## Cd2InAl3O8 (Cm), +3% biaxial strain in the (001) plane
PBEsol results
lattice constant a: 18.55 Å
lattice constant b: 3.297 Å
lattice constant c: 5.428 Å
density: 5.544 g/cm³
mean distance to the nearest neighbour: 1.960 Å
shortest distance from In to its first shell of neighbours: 2.169 Å

## cubic O2Zr
PBE results
hole mass (harmonic mean over directions): 0.713 m_e

## monoclinic GeO3Zn (C2/c, #15), uniaxial strain ε = +1.2% along [001]
PET-OMat-S (machine-learned potential) results
energy relative to the unstrained cell: 0.394 meV/atom
uniaxial stress, positive in tension: 0.944 GPa

## orthorhombic NbO6Pb2Zr (Pmm2, #25)
SevenNet-0 (machine-learned potential) results
volume: 15 Å³/atom

## orthorhombic NiPtSi2 (Pmc21, #26), under 15 GPa pressure
PET-OMAD-S (machine-learned potential) results
lowest optical phonon at the zone centre (negative if imaginary): 91.82 cm⁻¹

## InGaN2 (R3m), -2.4% biaxial strain in the (0001) plane
PBE results
lattice constant a: 3.313 Å
lattice constant c: 16.94 Å
density: 6.576 g/cm³
mean distance to the nearest neighbour: 1.999 Å
shortest distance from Ga to its first shell of neighbours: 1.935 Å
longest distance from Ga to its first shell of neighbours: 2.015 Å

## ScAlO3 (I4/mcm)
MS2 results
remark: doubtful
hole mass (harmonic mean over directions): 1.072 m_e

## β-tin Si (I41/amd, #141)
RPBE results
volume: 16 Å³/atom
observed: Si (Fd-3m): volume = 20.02 Å³/atom (298 K, diffraction)